Calculated properties

HSE06 gives Cs3ReO4 (I-42m) a theoretical band gap of 3.2 eV.
r2SCAN gives La2InNiB2N2 (P-4m2) a theoretical band gap of 0.0 eV.
r2SCAN gives SrNi2In3 (P6/mmm) a theoretical band gap of 0.0 eV.
SG4 predicts that Pb3CdS2Se2 (R3m) (+3.6% shear strain between [11-20] and [1-100]) has a theoretical band gap of 0.3 eV.
HSE06 gives CdRu₂Al₃ intermetallic (P4/mmm, #123) a theoretical band gap of 0.0 eV.
B1WC gives KSbS2 (C2/c) (-0.75% uniaxial strain along [010]) a theoretical band gap of 2.4 eV. In experiments on unstrained KSbS2 (C2/c), the band gap is 1.67 eV (polycrystal, 300 K, database entry flagged as not calculated).
mBJ predicts that O₄SiSn (P2₁/c, #14) has a theoretical band gap of 3.7 eV.
HSE12s predicts that SrIrGe₂ (strontium iridium germanide) (R3̄m, #166) has a theoretical band gap of 0.0 eV.
HSE06 gives GeSi (P2₁, #4) a theoretical band gap of 1.4 eV. Experiment gives Si0.5Ge0.5 (alloy, amorphous) an optical gap of 1.43 eV (film, hydrogenated a-Si,Ge:H, about 50 at.% Ge, magnetron sputtered, Tauc plot).
DD-RSH-CAM+SOC predicts that RuC4O4 (Ibam) has a theoretical band gap of 4.1 eV.
HISS gives Mo₄S₃Se₂Te₃ (P3m1, #156) a theoretical band gap of 0.3 eV.
HSE06+D3(BJ) predicts that AlInSe₂Te (Cm, #8) (-1.6% isotropic strain within the (001) plane) has a theoretical band gap of 0.0 eV.
B1WC predicts that BaCl₄F₂Si (I4/mmm, #139) has a theoretical band gap of 5.4 eV.
HSE06 predicts that wurtzite ZnTe (P63mc) has a theoretical band gap of 2.3 eV. Experimentally, ZnTe (P63mc) has a band gap of 2.3 eV (nanostructure, micro-photoluminescence of single nanowires at room temperature).
HISS predicts that C16 Zr2Ni (I4/mcm) has a theoretical band gap of 0.0 eV. In experiments on it, the band gap is 0 eV (a metal, no gap).
optB88-vdW gives BrClNa₂ (P4̄m2, #115) a theoretical band gap of 4.1 eV.
r2SCAN predicts that CdGaBiSe (cadmium gallium bismuth selenide) (R3m, #160) has a theoretical band gap of 0.0 eV.
PBEsol predicts that Ti₄NbWAl₆ intermetallic (C2/m, #12) has a theoretical band gap of 0.0 eV.
HSE06 predicts that ScIrZn₂ intermetallic (I4/mmm, #139) has a theoretical band gap of 0.0 eV.
TASK gives cubic antiperovskite Mg₃NSb a theoretical band gap of 2.1 eV. As measured, Mg3NSb (Pm-3m) has a smallest direct gap of 1.3 eV (film, 295 K, optical absorption onset).
HSE06 predicts that SrCa₂Te₃ (strontium calcium telluride) (P3̄m1, #164) has a theoretical band gap of 2.4 eV.
mBEEF predicts that AuSnSb₂ (gold tin antimonide) (Cmmm, #65) has a theoretical band gap of 0.0 eV.
r2SCAN predicts that Na2Se (Fdd2) has a theoretical band gap of 2.3 eV.
HSE12 predicts that CdSTe₄Zn₄ (Imm2, #44) has a theoretical band gap of 2.2 eV.
TASK predicts that half-Heusler HfPtGe (F-43m) (at 5 GPa) has a theoretical band gap of 1.5 eV.
HSE06 gives InPS₂Se₂ (P1, #1) a theoretical band gap of 3.0 eV.
HSE06 gives La₂AlGa intermetallic (C2, #5) a theoretical band gap of 0.0 eV.
HSE06 gives Sc₃PdO (scandium palladium oxide) (I4/mcm, #140) a theoretical band gap of 0.0 eV.
PBEsol+DMFT gives NbTa₂W₃ intermetallic (P4/mmm, #123) a theoretical band gap of 0.0 eV.
HSE06 predicts that TaNbCN (Pmm2) (on the lattice of TaWCN) has a theoretical band gap of 0.0 eV.
PBEsol predicts that Ca2Pd2Ag (C2/m) has a theoretical band gap of 0.0 eV.
HSE06 gives Cs₃H₄RbSe₄ (P1, #1) a theoretical band gap of 3.7 eV.